monoclinic Cd3Ca2SrSe6 [C2]; mBJ; calculated bandgap energy: 2.32 eV
orthorhombic InTe [Immm]; HSE06; calculated bandgap energy: 0.00 eV; vs experimental value: InTe (I4/mcm): band gap 0.22 eV (polycrystal, optical absorption)
trigonal TiNb2SiC4 [P3m1], under +3% shear between [1-100] and [0001]; HSE06; calculated bandgap energy: 0.00 eV
trigonal BS [P-3m1]; DD-r2SCANH; calculated bandgap energy: 3.35 eV; vs experimental value: BS (rhombohedral layered r-BS, R-3m): band gap 3.1 eV (powder, 300 K, UV-visible absorption spectroscopy)
orthorhombic Ga6InAs5Sb2 [Imm2]; HSEsol; calculated bandgap energy: 0.58 eV
MgCd3SeTe2S [Pm]; HSE06; calculated bandgap energy: 1.23 eV
Ga2Al2N3As [Cmm2], on the lattice of Ga2Al2N3P; PBEsol; calculated bandgap energy: 0.00 eV
Sr4Sb2O [I4mm]; LC-ωPBE; calculated bandgap energy: 5.78 eV
monoclinic AlInTe3 [P21/m], under +1.2% shear between [010] and [001]; DD-RSH-CAM; calculated bandgap energy: 1.37 eV
tetragonal Pd2YP2 [P4/mmm]; PBEsol+DMFT; calculated bandgap energy: 0.00 eV
hexagonal In3Ru2Ta3 [P-62m]; LDA; calculated bandgap energy: 0.00 eV
Sr3Bi2 [P-3m1]; HSE03; calculated bandgap energy: 0.58 eV
rhombohedral CdLi4N2 [R-3m]; LDA; calculated bandgap energy: 0.56 eV
triclinic InB4PSbAs3 [P1]; HSE06; calculated bandgap energy: 1.47 eV
monoclinic GaAuPtMg2 [C2/c]; HSEsol; calculated bandgap energy: 0.00 eV
monoclinic Ca3MgPBiI2 [Pm]; DSH; calculated bandgap energy: 1.37 eV
monoclinic AlGaIn2P3Sb [Cm], +1% (001) biaxial strain; HSE06; calculated bandgap energy: 0.95 eV
triclinic AlScZnSSe3 [P1]; HSE06; calculated bandgap energy: 3.18 eV
monoclinic Sn2Ge2S3Te [Pm]; LDA; calculated bandgap energy: 0.35 eV
zinc blende CaTe, under 1.5 GPa pressure; HSE06; calculated bandgap energy: 3.73 eV; vs experimental value: CaTe (Fm-3m) at ambient pressure: optical gap 4.1 eV
rhombohedral GaNi2Ca [R-3m]; HSE06; calculated bandgap energy: 0.00 eV
MgCrCl6 [R-3]; HSEsol (remark: doubtful); calculated bandgap energy: 0.31 eV
rhombohedral Be2KBO3F2 [R32], -2.25% (10-10) biaxial strain; LDA; calculated bandgap energy: 6.13 eV; vs experimental value: unstrained Be2KBO3F2 (R32): optical gap 9.7 eV (7 K, lowest)
hexagonal Co3GdB2 [P6/mmm]; PBEsol+DMFT (remark: 4f levels left out); calculated bandgap energy: 0.00 eV